Computed values

1. PbCN2 (P6_3/mmc): PBEsol calculated band gap 0.53 eV
2. Sn2BaCs2Te4 (C2/m): r²SCAN mean electron mass 0.28 m_e
3. C28H16N2 (C2/c), strained +3.6% in shear between [010] and [001]: non-SCC DFTB+LJ (tight binding) calculated band gap 1.88 eV
4. V7Ag (I4/mmm): PBEsol volume 13.4 Å³/atom
5. SnPtLaSi (Cmcm): PBEsol volume 22.0 Å³/atom
6. LiKSeO4 (I-4m2): HSE06 (remark: doubtful: a missing or small moment may come from starting with too little spin, or none) calculated band gap 0.00 eV
7. InCuPdTi (F-43m): PBEsol density of states within about 0.2 eV of the Fermi level 0.503 states/eV per atom, mean Fermi velocity 3.295 10⁵ m/s, shear modulus (Hill average) 36.62 GPa, Young's modulus (Hill average) 101.6 GPa, elastic constant C11 162.8 GPa, elastic constant C12 143.7 GPa
8. ZrSnTiS6 (P-31c): r2SCAN+rVV10 density 3.786 g/cm³, mean distance to the nearest neighbour 2.476 Å, lattice constant a 6.230 Å, lattice constant c 11.75 Å, mean distance from the Zr site to its 6 nearest neighbours 2.569 Å
9. zinc-blende ZnS (F-43m): TM calculated smallest direct gap 2.316 eV; vs expt.: band gap = 3.6 eV (sphalerite)
10. SnCoLa5 (P4/mmm), biaxially strained by -3.6% in the (001) plane: r2SCAN-L reflectance at 589 nm 59.10 %, refractive index at 589 nm 2.677, extinction coefficient at 589 nm 3.558, refractive index at 193 nm 0.701, extinction coefficient at 193 nm 2.084
11. Zr3S2Se2Te2 (P3m1), P3m1 ordering, 18% unlike pairs: r2SCAN+D3(BJ) energy of formation -1.31 eV/atom
12. NiIr5 (P4/mmm): r²SCAN density 20.62 g/cm³, mean distance to the nearest neighbour 2.645 Å, lattice constant a 2.715 Å, lattice constant c 11.14 Å, mean distance from the Ni site to its 12 nearest neighbours 2.626 Å
13. La2Cu2O5 (Pbam), +0.8% biaxial strain in the (100) plane: PET-MAD-S 1.6 (machine-learned potential) volume 12.3 Å³/atom; vs expt.: unstrained La2Cu2O5 (Pbam): volume = 12.53 Å³/atom (diffraction)
14. GaInSc3N5 (Imm2): r²SCAN volume 11.4 Å³/atom
15. willemite-II Si3N4 (I-43d): PBEsol (remark: doubtful) hole mass (harmonic mean over directions) 1.319 m_e
16. RuCaAs (P4/nmm), in the unit cell of BaRuAs: r2SCAN+D3(BJ) calculated band gap 0.00 eV
17. Zn2Cd6Se5Te3 (P3m1): r²SCAN volume 29.6 Å³/atom
18. AlAg4Sc5 (P4/mmm): LDA lowest optical phonon at the zone centre (negative if imaginary) 55.81 cm⁻¹
19. CdLi2SiS3Te (Cm): B3LYP calculated smallest direct gap 3.259 eV
20. Si5Ge6C (P3m1), +0.75% strain applied along the [0001] axis: SOGGA calculated band gap 0.00 eV
21. SnGe2SiO8 (Cmmm), uniaxially strained by +1.6% along [010], zero transverse strain: rigid-ion Morse (force field) energy relative to the unstrained cell 3.378 meV/atom, uniaxial stress, positive in tension 6.752 GPa
22. Co2Nb2SiGe (P-4m2), -1.2% strain applied along the [001] axis: r²SCAN hole mass (harmonic mean over directions) 0.574 m_e, energy relative to the unstrained cell 2.009 meV/atom, uniaxial stress, positive in tension -3.591 GPa
23. Al6CoLa (P4/mmm), in the unit cell of LaCoGa6: r2SCAN+SOC density of states within about 0.2 eV of the Fermi level 0.383 states/eV per atom
24. Al2GaMn (I4/mmm): PBEsol lowest optical phonon at the zone centre (negative if imaginary) 173.9 cm⁻¹
25. CrVO4-type PVO4, ↑↓↑↓ spin order: HSE06 calculated band gap 3.31 eV
26. Al6MnLa (P4/mmm): r²SCAN lowest optical phonon at the zone centre (negative if imaginary) 81.74 cm⁻¹
27. C10F4N4S4 (P21/c), on the lattice of C10H4N4S4: PET-MAD-S 1.6+D3(BJ) (machine-learned potential) (remark: without LO-TO splitting) top optical phonon 1595 cm-1
28. HgCa2O3 (P-3m1): PBEsol+D3(BJ) (remark: doubtful: the cell is unstable against strain in DFT) bulk modulus 129 GPa
29. SnGa2MgO6 (P-3m1): r2SCAN+D3(BJ) hole mass (harmonic mean over directions) 1.292 m_e, median energy of the optical transitions 9.685 eV
30. Re2FeBa4O12 (C2/m): PBE+U volume 14.3 Å³/atom
31. Cu3Ni2 (Immm), biaxially strained by -1% in the (100) plane: SCAN+rVV10 net moment 0.17 μB/atom
32. Fe5Mn2Ti (I4/mmm): PBEsol+DMFT largest lasting moment of a d shell in the paramagnet 0.744 μB, largest instantaneous moment of a d shell 2.095 μB, mass enhancement of the quasiparticles 1.962